- Ca2PdCu in No. 225: r²SCAN density ρ 4.767 g/cm3, mean nearest-neighbor separation 3.047 angstrom, a-axis length 7.037 angstrom, average distance from the Cu site to its 8 nearest neighbors 3.047 angstrom
- Zn2Hf2SO5 in P1: r²SCAN density ρ 7.724 g/cm3, mean nearest-neighbor separation 2.043 angstrom, a-axis length 5.329 angstrom, lattice parameter b 5.524 angstrom, cell parameter along the c axis 5.666 angstrom, mean interatomic distance between oxygen and its 4 nearest neighbouring atoms 2.198 angstrom
- Ca4GeTe5 in No. 139: r²SCAN density ρ 4.598 g/cm3, mean nearest-neighbor separation 3.123 angstrom, a-axis length 4.457 angstrom, cell parameter along the c axis 31.67 angstrom, average distance from the Ge site to its 6 nearest neighbors 3.124 angstrom
- SnTiSSe3 in No. 156: r2SCAN+D3(BJ) density ρ 5.161 g/cm3, mean nearest-neighbor separation 2.587 angstrom, a-axis length 3.652 angstrom, cell parameter along the c axis 12.13 angstrom, average distance from the Ti site to its 6 nearest neighbors 2.573 angstrom
- Ag5Au in Pmmm: r²SCAN density ρ 11.78 g/cm3, mean nearest-neighbor separation 2.881 angstrom, mean interatomic distance between gold and its 12 nearest neighbouring atoms 2.906 angstrom
- LiNaMoSe4 in No. 82: r²SCAN density ρ 3.254 g/cm3, mean nearest-neighbor separation 2.435 angstrom, a-axis length 6.403 angstrom, cell parameter along the c axis 11.00 angstrom, average distance from the Se site to its 2 nearest neighbors 2.441 angstrom
- LuInSe2 in No. 8: r²SCAN density ρ 6.736 g/cm3, mean nearest-neighbor separation 2.922 angstrom, a-axis length 6.982 angstrom, lattice parameter b 4.031 angstrom, cell parameter along the c axis 8.181 angstrom, β angle of the conventional unit cell 106.5 deg
- RbKAu2C4 in No. 115: r²SCAN density ρ 4.583 g/cm3, mean nearest-neighbor separation 1.929 angstrom, a-axis length 5.158 angstrom, cell parameter along the c axis 7.715 angstrom, mean interatomic distance between potassium and its 8 nearest neighbouring atoms 3.201 angstrom, mean interatomic distance between rubidium and its 8 nearest neighbouring atoms 3.361 angstrom
- CuAgCdGeS2Te2 in C2: r²SCAN density ρ 5.492 g/cm3, mean nearest-neighbor separation 2.441 angstrom, a-axis length 8.344 angstrom, lattice parameter b 11.46 angstrom, cell parameter along the c axis 5.888 angstrom, β angle of the conventional unit cell 133.4 deg
- ZnLi3 in No. 139: GGA-PBEsol density ρ 2.247 g/cm3, mean nearest-neighbor separation 2.785 angstrom, a-axis length 4.125 angstrom, cell parameter along the c axis 7.486 angstrom, average distance from the Li site to its 12 nearest neighbors 2.829 angstrom
- Hf2ZrPt in No. 123: r²SCAN density ρ 13.25 g/cm3, mean nearest-neighbor separation 2.919 angstrom, a-axis length 3.323 angstrom, cell parameter along the c axis 7.303 angstrom, average distance from the Pt site to its 8 nearest neighbors 2.858 angstrom
- Er2SbO2 in I4/mmm: GGA-PBEsol density ρ 8.520 g/cm3, mean nearest-neighbor separation 2.446 angstrom, a-axis length 3.753 angstrom, cell parameter along the c axis 13.52 angstrom, average distance from the Er site to its 4 nearest neighbors 2.187 angstrom; vs measured: a = 3.815 Å (single crystal, 293 K, single-crystal X-ray diffraction)
- HfZrTiTe3S3 in No. 1: r2SCAN+D3(BJ) density ρ 5.607 g/cm3, mean nearest-neighbor separation 2.582 angstrom, a-axis length 6.467 angstrom, lattice parameter b 6.469 angstrom, cell parameter along the c axis 7.308 angstrom, mean interatomic distance between sulfur and its 3 nearest neighbouring atoms 2.501 angstrom
- Ni2Cu3 in No. 164: r²SCAN density ρ 8.271 g/cm3, mean nearest-neighbor separation 2.345 angstrom, a-axis length 3.879 angstrom, cell parameter along the c axis 4.747 angstrom, first-shell ⟨d⟩ at the Cu site 2.531 angstrom
- Be4S3O in No. 215: r²SCAN density ρ 2.513 g/cm3, mean nearest-neighbor separation 1.883 angstrom, a-axis length 4.610 angstrom, mean interatomic distance between sulfur and its 4 nearest neighbouring atoms 2.086 angstrom, mean interatomic distance between oxygen and its 4 nearest neighbouring atoms 1.762 angstrom
- Sr2GeTe5 in Cm: GGA-PBEsol density ρ 5.547 g/cm3, mean nearest-neighbor separation 2.916 angstrom, a-axis length 8.320 angstrom, lattice parameter b 11.19 angstrom, cell parameter along the c axis 7.052 angstrom, β angle of the conventional unit cell 126.1 deg
- K2SrMgBi2 in No. 115: HSE density ρ 4.256 g/cm3, mean nearest-neighbor separation 3.363 angstrom, a-axis length 5.251 angstrom, cell parameter along the c axis 8.605 angstrom, average distance from the K site to its 13 nearest neighbors 4.097 angstrom
- Zn2Y6Ga3Si in I4mm: r²SCAN density ρ 5.562 g/cm3, mean nearest-neighbor separation 3.057 angstrom, a-axis length 5.011 angstrom, cell parameter along the c axis 21.44 angstrom, average distance from the Zn site to its 14 nearest neighbors 3.266 angstrom
- MgSnO3 in C2/m: r²SCAN density ρ 5.379 g/cm3, mean nearest-neighbor separation 2.002 angstrom, a-axis length 11.42 angstrom, lattice parameter b 3.177 angstrom, cell parameter along the c axis 6.814 angstrom, β angle of the conventional unit cell 107.5 deg
- Zr2W in No. 12: GGA-PBEsol density ρ 10.30 g/cm3, mean nearest-neighbor separation 2.784 angstrom, a-axis length 10.69 angstrom, lattice parameter b 3.284 angstrom, cell parameter along the c axis 7.167 angstrom, β angle of the conventional unit cell 110.1 deg
- Hf4GaSnN2 in No. 187: r²SCAN density ρ 12.09 g/cm3, mean nearest-neighbor separation 2.421 angstrom, a-axis length 3.227 angstrom, cell parameter along the c axis 14.17 angstrom, average distance from the Hf site to its 3 nearest neighbors 2.250 angstrom
- BaPdNiAl in R3m: r²SCAN density ρ 6.034 g/cm3, mean nearest-neighbor separation 2.683 angstrom, a-axis length 4.311 angstrom, cell parameter along the c axis 16.90 angstrom, average distance from the Al site to its 6 nearest neighbors 2.521 angstrom
- ScIn3 in No. 139: r²SCAN density ρ 7.041 g/cm3, mean nearest-neighbor separation 3.065 angstrom, a-axis length 4.335 angstrom, cell parameter along the c axis 9.774 angstrom, average distance from the Sc site to its 12 nearest neighbors 3.199 angstrom
- CsRbAsBr5 in No. 44: r²SCAN density ρ 3.716 g/cm3, mean nearest-neighbor separation 2.855 angstrom, a-axis length 7.974 angstrom, lattice parameter b 8.026 angstrom, cell parameter along the c axis 9.673 angstrom, mean interatomic distance between cesium and its 10 nearest neighbouring atoms 3.783 angstrom